- lithium vanadium aluminum oxide Li2VAlO4 (space group Pmmn): DFT-HSE06 highest spin magnetic moment among all atomic sites 1.464 μB
- gadolinium oxide Gd2O3, (0001)-oriented slab, ~12 Å thick, outermost O replaced by Se: WC highest spin magnetic moment among all atomic sites 6.881 μB
- wolframite NiWO4 (001) surface, d_slab = 4.9 Å: PBE+U highest spin magnetic moment among all atomic sites 1.748 μB
- TiMo3CN3 (space group P3m1): HSEsol highest spin magnetic moment among all atomic sites 0.418 μB
- ilmenite NiTiO3 (0001) surface, d_slab = 9.0 Å: DFT-PBEsol (remark: not the ground state) highest spin magnetic moment among all atomic sites 1.431 μB
- InMnO3 (space group P63/mmc): DFT-HSE06 (remark: not the ground state) highest spin magnetic moment among all atomic sites 3.309 μB; vs expt.: InMnO3 (P63cm): ordered moment 3.25 μB (for Mn, at 1.5 K, by neutron diffraction, on a powder)
- CrOBr (space group Pmmn), isolated sheet, 2L: r²SCAN+rVV10 highest spin magnetic moment among all atomic sites 2.927 μB
- ordered Sn1.5Si1.5N4 (space group P-6), In_Si center, 1 of 6 replaced: DFT-PBEsol highest spin magnetic moment among all atomic sites 0.144 μB
- potassium manganese sulfide KMnS2 (space group C2/c), (001) face, d_slab = 7.3 Å: DFT-PBE highest spin magnetic moment among all atomic sites 2.934 μB
- chromium manganese vanadium oxide Cr4MnVO8 (space group F-43m): PW91 (remark: not the ground state) highest spin magnetic moment among all atomic sites 4.206 μB, ΔH_mix relative to Cr2VO4 (Fd-3m) and Cr2MnO4 (Fd-3m) 2.374 meV per atom
- ZrVF6 (space group I4/mmm): RPBE highest spin magnetic moment among all atomic sites 2.628 μB
- cobalt platinum oxide CoPt3O6 (space group Cmmm): DFT-PBEsol (remark: not the ground state) highest spin magnetic moment among all atomic sites 2.546 μB
- manganese zinc aluminum telluride MnZnAl4Te8 (space group P1): DFT (LDA) highest spin magnetic moment among all atomic sites 4.416 μB
- WSSe, Bi_S center in a sheet, 1 of 12 replaced: PW91 highest spin magnetic moment among all atomic sites 0.227 μB
- Fe2PCl, sheet: HSE03 (remark: doubtful: differences from other cells or methods may come from unequal k-meshes, smearings or other settings) highest spin magnetic moment among all atomic sites 2.976 μB
- sodium chromium selenide NaCrSe2 (space group R-3m), (11-20) face, d_slab = 3.7 Å: DFT-PBE highest spin magnetic moment among all atomic sites 3.426 μB